Calculated properties

r²SCAN predicts that L21 InAu2Hf (remark: doubtful) has a Fermi-surface average of v_F of 8.440 10⁵ m/s.
PBEsol predicts that Ga4AlP5 [I-4] has a lowest optical-branch frequency at the BZ center (negative for an imaginary mode) of 112.4 cm-1, a direction-averaged optical dielectric constant of 10.11, an orientationally averaged refractive index in the long-wavelength limit of 3.179 and a double refraction (n_e − n_o) of -0.002.
r²SCAN predicts that Na3LiSr2Se4 [Cm] has a hole eff. mass (directional harmonic avg.) of 0.732 mₑ, a max. Γ phonon freq. (computed cell) of 297.0 cm-1 and an excess enthalpy over a mechanical mixture of P-3m1 Li2SrSe2 and P-3m1 Na2SrSe2 of 14.65 meV atom⁻¹.
PBEsol predicts that orthorhombic PbHg2ZnTe4 (lead mercury zinc telluride) [Pmm2] (remark: doubtful: the gap is so narrow that the bands may be crossed or inverted) has a calculated direct gap E_g,dir of 0.589 eV.
DD-PBE0 predicts that Al4Te3SeAt4 [P1] (at 2 GPa) has a calculated direct gap E_g,dir of 1.904 eV.
RPA@PBEsol gives MnFeB2 [Amm2] (remark: doubtful: it includes the strain energy of another functional's geometry) a formation energy of -0.4 eV per atom.
PET-OMat-S (machine-learned potential) predicts that trigonal AlIn2AsSb2 [P3m1] (+2% biaxial strain in (0001), no Poisson relaxation) has a lowest optical-branch frequency at the BZ center (negative for an imaginary mode) of 21.98 cm-1.
r²SCAN predicts that chalcopyrite cadmium germanium phosphide [I-42d] (under biaxial strain of -1% in the (001) plane) has a mean atomic volume of 22 Å³/atom. As measured, unstrained CdGeP2 (I-42d) has a volume of 22.15 Å³/atom (diffraction).